Calculated properties

## MgZnTe2 in Cm, Cm order with 54% unlike pairs
HSE03 results
calculated band gap: 2.07 eV

## rock-salt KCl
GW (G₀W₀@PBE) results
calculated band gap: 8.18 eV
experiment: optical gap = 7.8 eV (lowest absorption peak)

## AgCdVO4 in Pnma
PBE results
calculated band gap: 1.86 eV

## VSn2S6 in P-3m1, at 1 GPa
LDA results
calculated band gap: 0.00 eV

## BaHgF4 in R-3m, on the lattice of BaCdF4
HSE06@PBE results
calculated band gap: 4.40 eV

## Ge3Si3N8 in C2, +1.2% uniaxial strain along [100]
HSE06@PBE results
calculated band gap: 4.17 eV

## KLaSn2O6 in P4/mmm
HSE06@PBE results
calculated band gap: 3.18 eV

## Ga2Se3 in P6122, at 1.5 GPa
HSE06@PBE results
calculated band gap: 2.17 eV
experiment: Ga2Se3 (β, Cc) at ambient pressure: band gap = 1.98 eV (300 K, indirect, optical absorption)

## cubic AlN in F-43m
PBE0 results
calculated band gap: 5.27 eV
experiment: band gap = 5.34 eV (zinc blende, indirect)

## Mg3CdO4 in Pm-3m
HSEsol results
calculated band gap: 2.51 eV

## InGaAlAs3 in P3m1
LAK results
calculated band gap: 1.01 eV

## InGa3TeSe3 in P3m1, +1% biaxial strain in the (0001) plane
HSE06 results
calculated band gap: 0.59 eV

## CdZnSe2 in P3m1
PBEsol results
calculated band gap: 0.63 eV
experiment: CdZnSe2 (alloy, F-43m): band gap = 2.1 eV (experimental value quoted from Adachi's 2009 compilation)

## MgAg2 in C2/c
optB88-vdW results
calculated band gap: 0.00 eV

## CaNi4O8 in R-3m
vdW-DF results
calculated band gap: 0.00 eV

## Li2SiO3 in Cmc2_1, -0.8% biaxial strain in the (100) plane
HSE06@PBE results
calculated band gap: 7.39 eV